First-principles data

| Compound | Space group | Theory | Mean atomic volume [Å3/atom] | expt. |
|---|---|---|---|---|
| brannerite-type V2CdO6 | C2/m, no. 12 | r2SCAN | 11.9 | volume 12.01 Å³/atom (diffraction) |